Calculated properties

ordered In0.75Al0.25N (P3m1, #156)
functional: HSE06@PBE
computed smallest valence-to-conduction band gap at the same k-point: 1.227 eV

PbC2O4 (P-1, #2), nanosheet, 1-layer
functional: HSE06@PBE
computed smallest valence-to-conduction band gap at the same k-point: 4.596 eV

Cd2ZnTe3(11-20) (P3m1, #156), 6.9 Å slab
functional: rev-vdW-DF2
computed smallest valence-to-conduction band gap at the same k-point: 1.397 eV

2H-WTe2
functional: PBE0@PBE
computed smallest valence-to-conduction band gap at the same k-point: 2.173 eV

Ga2AlPAs2 (Imm2, #44)
functional: GGA-PBEsol
computed smallest valence-to-conduction band gap at the same k-point: 0.933 eV

WMoSe3Te (Pmc2_1, #26)
functional: HSE06@PBE
computed smallest valence-to-conduction band gap at the same k-point: 1.387 eV

B1 PbSe(110), 8.8 Å slab
functional: HSE
computed smallest valence-to-conduction band gap at the same k-point: 1.802 eV
measured: bulk PbSe (rocksalt, Fm-3m): smallest direct gap = 0.29 eV (300 K)

SnPb3O4 (I4mm), sheet, 3 layers
functional: LDA
computed smallest valence-to-conduction band gap at the same k-point: 0.845 eV

AlN, slab model of the (110) surface, ~11 Å thick, outermost Al replaced by Ga
functional: HSE06@PBE
computed smallest valence-to-conduction band gap at the same k-point: 3.885 eV

Ba2SnO4, slab model of the (001) surface, thickness: approx. 13 Å
functional: rev-vdW-DF2
computed smallest valence-to-conduction band gap at the same k-point: 2.361 eV

CdHgS2 (R3m)
functional: HSE
computed smallest valence-to-conduction band gap at the same k-point: 1.063 eV

YAlO3(11-20) (R-3c, #167), 5.3 Å slab
functional: PBE0@PBE
computed smallest valence-to-conduction band gap at the same k-point: 6.296 eV

Al4P2AsSb (R3m, #160)
functional: HSEsol
computed smallest valence-to-conduction band gap at the same k-point: 1.360 eV

4H-SnS2, nanosheet, 2 ML
functional: HSE06@PBE
computed smallest valence-to-conduction band gap at the same k-point: 2.463 eV
measured: bulk SnS2 (CdI2 type, P-3m1): smallest direct gap = 2.88 eV (single crystal, forbidden direct transitions, optical absorption)

In5N2As3 (R3m), (11-20) surface, 5.9 Å film
functional: GGA-PBEsol
computed smallest valence-to-conduction band gap at the same k-point: 0.535 eV

wurtzite ZnO (P63mc), (11-20) surface, 4.9 Å film
functional: GGA-PBE
computed smallest valence-to-conduction band gap at the same k-point: 1.603 eV
measured: bulk ZnO (P63mc): band gap = 3.37 eV (300 K)

Sc3GaN4 (I4/mmm), (100) surface, 6.7 Å film
functional: GGA-PBE
computed smallest valence-to-conduction band gap at the same k-point: 1.050 eV

H2P2ZrO6 (P-3m1)
functional: PBE+D3(BJ)
computed smallest valence-to-conduction band gap at the same k-point: 4.280 eV

ordered Sn0.5Ge0.5(10-10) (P6_3mc, #186), H-terminated 3.7 Å slab
functional: GGA-PBE
computed smallest valence-to-conduction band gap at the same k-point: 1.404 eV

monoclinic HfO2
functional: HSE06@PBE
computed smallest valence-to-conduction band gap at the same k-point: 5.932 eV
measured: smallest direct gap = 5.61 eV (monoclinic, powder, 300 K, diffuse reflectance)

SrH2, (111) film, about 10 Å thick
functional: HSE
computed smallest valence-to-conduction band gap at the same k-point: 3.829 eV

As2Se3 (C2/m, #12), nanosheet, 2 ML
functional: PBE+D3(BJ)
computed smallest valence-to-conduction band gap at the same k-point: 0.787 eV
measured: bulk As2Se3 (phase not stated): smallest direct gap = 2.2 eV (single crystal, optical absorption and photoconduction)

β-Ga2O3(100), 17.9 Å slab
functional: r²SCAN
computed smallest valence-to-conduction band gap at the same k-point: 2.919 eV
measured: bulk Ga2O3 (β, C2/m): smallest direct gap = 4.9 eV (ARPES)

ordered W0.5Mo0.5O3 (Pm, #6)
functional: HSE06@PBE
computed smallest valence-to-conduction band gap at the same k-point: 3.904 eV